Calculated properties

Task: estimate the PET-MAD-S 1.6 (machine-learned potential) result for Zn2Ge2P3Sb (C2) (-3.6% uniaxial strain along [010]).
Answer: lowest q = 0 optical phonon frequency ν_opt (minus sign if imaginary) 81.39 1/cm

Q: What does GFN1-xTB (tight binding) give for C (carbon) (#227) (biaxially strained by +1.5% in the (110) plane)?
A: The energy difference ΔE with respect to the unstrained lattice is 10.47 meV atom⁻¹ and the average in-plane normal stress (+ tensile, − compressive) is 19.59 GPa.

Q: What does PBEsol give for VFeF6 (R-3) (+2% biaxial strain in the (0001) plane, other dimensions held) (remark: without LO-TO splitting)?
A: The maximum zone-center phonon frequency (no LO-TO splitting) is 557 1/cm.

Task: estimate the r²SCAN result for ordered Mg0.2Zn0.8Se0.6Te0.4 (#8).
Answer: static dielectric constant κ 9.4

Task: estimate the r2SCAN+SOC result for CaLaZn (#107).
Answer: calculated bandgap energy 0.00 eV

Q: What does PBEsol give for ordered KMg0.5Cd0.5As (#115)?
A: The electron effective mass is 0.09 m₀.

Task: estimate the RPA@r2SCAN result for AgCuAl (#187).
Answer: ΔEf -0.04 eV/atom

Q: What does PBEsol give for In5NP4 (#44)?
A: The lowest q = 0 optical phonon frequency ν_opt (minus sign if imaginary) is 51.93 1/cm.

Q: What does r²SCAN give for Na3WO3F3 (#146) (uniaxial [0001] strain of +2.4%, laterally clamped)?
A: The calculated bandgap energy is 5.02 eV.

Q: What does r²SCAN give for PdNiCuSi (I-4m2)?
A: The density is 8.860 g/cm^3, the mean nearest-neighbour distance is 2.539 Å, the cell length a is 3.749 Å, the cell length c is 6.849 Å and the ⟨dNN⟩ (Si site, 12-fold coordination) is 2.576 Å.

Task: estimate the MS2 result for AlZn3 (#166) (biaxially strained by -3% in the (0001) plane).
Answer: average DOS within approximately ±0.2 eV of the Fermi level 0.290 states/eV per atom and average vF 13.88 10⁵ m/s

Task: estimate the SevenNet-l3i5 (machine-learned potential) result for Co4Rh (#87) (remark: without LO-TO splitting).
Answer: maximum zone-center phonon frequency (no LO-TO splitting) 268 1/cm

Q: What does MACE-MPA-0 (machine-learned potential) give for Ti2CoNi3Al6 (#107)?
A: The bulk modulus B is 152 GPa.

Task: estimate the PBEsol result for Cd4SnS5 (Imm2).
Answer: ΔEf -0.53 eV/atom

Task: estimate the HSE06 result for Zr4PtNi (#123).
Answer: average DOS within approximately ±0.4 eV of the Fermi level 0.530 states/eV per atom

Q: What does EV93 give for MnFePt (#44) (remark: not the ground state)?
A: The average DOS within approximately ±0.2 eV of the Fermi level is 0.902 states/eV per atom, the average vF is 3.225 10⁵ m/s, the spin polarization P close to the Fermi level is 1.94 % and the maximum atom-resolved spin moment is 3.300 μ_B.

Q: What does HSE06 give for TaV2C3 (#129) (remark: doubtful: it includes the strain energy of another functional's geometry)?
A: The ΔEf is -0.56 eV/atom.

Task: estimate the BLYP result for MnFeF6 (R-3) (remark: not the ground state; doubtful: it includes the strain energy of another functional's geometry).
Answer: ΔEf -2.46 eV/atom

Q: What does HSE06 give for LaCu2ZnHg (F222)?
A: The average DOS within approximately ±0.4 eV of the Fermi level is 0.493 states/eV per atom and the ΔE_mix vs. I4/mmm LaCu2Zn2 and I4/mmm LaCu2Hg2 is 0.453 meV atom⁻¹.

Q: What does r²SCAN give for Sr4ZrPb3O12 (P-1) (-0.8% biaxial strain in the (010) plane)?
A: The lowest q = 0 optical phonon frequency ν_opt (minus sign if imaginary) is 76.27 1/cm, the relative permittivity εr (electronic contribution, averaged over directions) is 5.021 and the long-wavelength refractive index n∞ averaged over polarisation directions is 2.241.

Q: What does HSE06 give for RbTlCuAuI4 (C2)?
A: The atomic volume is 42.7 Å3/atom.

Q: What does PBEsol give for α-PbO2-type stannic oxide (#60) (+1.8% [010]/[100] shear strain) (remark: doubtful)?
A: The relative permittivity εr (electronic contribution, averaged over directions) is 4.836 and the long-wavelength refractive index n∞ averaged over polarisation directions is 2.199.
Measurements on unstrained SnO2 (P42/mnm) find a refractive index of 2 (at 589 nm). Measurements on unstrained SnO2 (rutile, P42/mnm) find an electronic permittivity of 4.

Task: estimate the PBEsol result for Mg2NaAlTe4 (#121).
Answer: electron effective mass 0.18 m₀

Task: estimate the optB88-vdW result for PdF4 (palladium tetrafluoride) (#43) (biaxially strained by +0.8% in the (001) plane).
Answer: atomic volume 12.6 Å3/atom
In the lab, unstrained PdF4 (Fdd2) shows a volume of 12.57 Å³/atom (diffraction).